First-principles data

compound  symmetry  case  method  remark  result  experimental value
LiGa2VN4  Pmn2_1, No. 31  -  PBEsol  -  volume 11.2 Å³ per atom  -
LaPd3(100) [Pm-3m]/Cu(100) [Fm-3m] stack, coincidence cell 4  -  -  r2SCAN+rVV10  -  work of separation 3.50 J/m²; shortest distance across 2.52 Å; contact potential 0.298 eV  -
Pnma TiSi(110) on Pm-3m BaSnO3(110)  -  -  r2SCAN+rVV10  this method failed a lab check: work of separation  work of separation 2.33 J/m²  -
R-3m PdCoO2(01-15) on R-3c Al2O3(0001), fit 2  -  -  r2SCAN+rVV10 with HSE06 band edges  this method failed a lab check: a barrier's change between two metals on one substrate  electron barrier 6.19 eV; hole barrier 2.01 eV  -
HfH2(112) [I4/mmm]/ZnS(110) [F-43m] stack, coincidence cell 2  -  -  r2SCAN+rVV10  -  shortest distance across 2.28 Å; interface dipole -1.44 eV  -
BeGa2SnP4  I-4, No. 82  (1 0 2) face  r2SCAN  -  surface energy 0.96 J/m²  -
YOF(0001) [R-3m] grown on Cs2O(0001) [R-3m]  -  -  r2SCAN+rVV10 with HSE06 band edges  -  valence offset (film less substrate) -5.30 eV; conduction offset (film less substrate) -0.904 eV  -
Fm-3m SrS(100) on R-3m CsICl2(12-32)  -  -  r2SCAN+rVV10 with HSE06 band edges  -  valence offset (film less substrate) 2.09 eV; conduction offset (film less substrate) 2.30 eV  -
Al0.125Ga0.875As0.5Sb0.5/In0.4375Al0.5625As on InP(001)  -  -  HSE06 with spin–orbit coupling  -  hole barrier from the first layer into the second 0.628 eV; calculated second layer's gap 1.53 eV  -
NiSi2(111) [Fm-3m]/ZnS(111)B [F-43m] stack, coincidence cell 3  -  -  r2SCAN+rVV10  -  shortest distance across 2.17 Å; interface dipole -0.962 eV  -
Cd3GeO5  P4/nmm, No. 129  -  an optimally tuned hybrid with spin-orbit coupling  -  calculated band gap 2.28 eV  -
P4/nmm NdOCl(001) on I4/mmm Bi2O2Se(103)  -  -  r2SCAN+rVV10 with HSE06 band edges  4f levels left out  valence offset (film less substrate) -1.99 eV; conduction offset (film less substrate) 3.00 eV  -
Ta3MoNi2B4  Amm2, No. 38  -  r2SCAN  -  bulk modulus 290 GPa  -
Ge(110) [Fd-3m] grown on La2TiO5(001) [Pnma]  -  -  r2SCAN+rVV10 with HSE06 band edges  -  valence offset (film less substrate) 3.45 eV; conduction offset (film less substrate) -0.973 eV  -
K2PtS2(011) [Immm] grown on Nd2S3(100) [Pnma]  -  -  r2SCAN+rVV10 with HSE06 band edges  4f levels left out  valence offset (film less substrate) 1.08 eV; conduction offset (film less substrate) 2.05 eV  -
NbAs2(001) [C2/m]/CaO2H2(0001) [P-3m1] stack, coincidence cell 2  -  -  r2SCAN+rVV10  -  shortest distance across 2.22 Å; interface dipole 2.91 eV  -
Fd-3m MgAl2O4(110) on Fm-3m ThO2(110)  -  -  r2SCAN+rVV10 with HSE06 band edges  -  valence offset (film less substrate) -1.07 eV; conduction offset (film less substrate) 0.173 eV  -
rock-salt ScAs  Fm-3m  -  r2SCAN+rVV10  -  magnetic moment 0.00 μB per atom  -
KMgF3(100) [Pm-3m]/K2MgH4(001) [I4/mmm] stack, coincidence cell 2  -  -  r2SCAN+rVV10  -  work of separation 0.317 J/m²; shortest distance across 2.04 Å; interface dipole 0.587 eV  -
KF(100) [Fm-3m]/Li2PdO2(001) [Immm] stack  -  -  r2SCAN+rVV10  -  work of separation 0.846 J/m²; shortest distance across 1.96 Å; interface dipole -1.99 eV  -
Cr(110) on TiO2-ended SrTiO3(001) (cubic perovskite structure)  -  -  r2SCAN+rVV10  this method failed a lab check: a work of adhesion's change between two substrates  work of separation 1.91 J/m²; work of adhesion (at most twice the metal's surface energy) 1.91 J/m²; contact angle 113 degrees  -
WB  Fm-3m, No. 225  -  r2SCAN  -  volume 11.0 Å³ per atom  WB (I41/amd): volume = 10.27 Å³/atom (diffraction)
ZrAl3(001) [I4/mmm]/SrTiO3(100) [Pm-3m] stack  -  -  r2SCAN+rVV10  this method failed a lab check: work of separation  work of separation 2.44 J/m²  -
Cu(111) [Fm-3m]/IrO2(110) [P4_2/mnm] stack, coincidence cell 3  -  -  r2SCAN+rVV10  -  work of separation 2.31 J/m²; shortest distance across 1.89 Å; contact potential -1.07 eV  -
NaYC3  Pmmn, No. 59  -  r2SCAN  -  mass that the first step takes up as Mg 241.6 %  -
tetragonal zirconia-type HfO2(001)/Cd(0001) interface  -  -  r2SCAN+rVV10  this method failed a lab check: a work of adhesion's change between two substrates  work of separation 0.490 J/m²; work of adhesion (at most twice the metal's surface energy) 0.490 J/m²; contact angle 86.2 degrees  -
Cd(0001) [P6_3/mmc]/MgSiN2(010) [Pna2_1] stack  -  -  r2SCAN+rVV10  -  shortest distance across 2.27 Å; interface dipole 0.360 eV  -
Fm-3m CaF2(111) on P-3m1 Pr2O3(0001)  -  -  r2SCAN+rVV10 with HSE06 band edges  4f levels left out  valence offset (film less substrate) -2.58 eV; conduction offset (film less substrate) 1.72 eV  -
SiO2(10-10) [P3_221] grown on MnTiO3(01-12) [R-3]  -  -  r2SCAN+rVV10 with HSE06 band edges  -  valence offset (film less substrate) -2.72 eV; conduction offset (film less substrate) 1.78 eV  -
Ti14Sn2O3  C2/m  -  r2SCAN  -  mass that the first step takes up as Al 3.8 %  -
NiTe2(0001) [P-3m1]/ZnS(111)A [F-43m] stack  -  -  r2SCAN+rVV10  this method failed a lab check: work of separation  work of separation 0.474 J/m²  -
Lu2Hf4Ga3N3  Cmcm, No. 63  (1 1 0) face  r2SCAN  -  work function 3.09 eV  -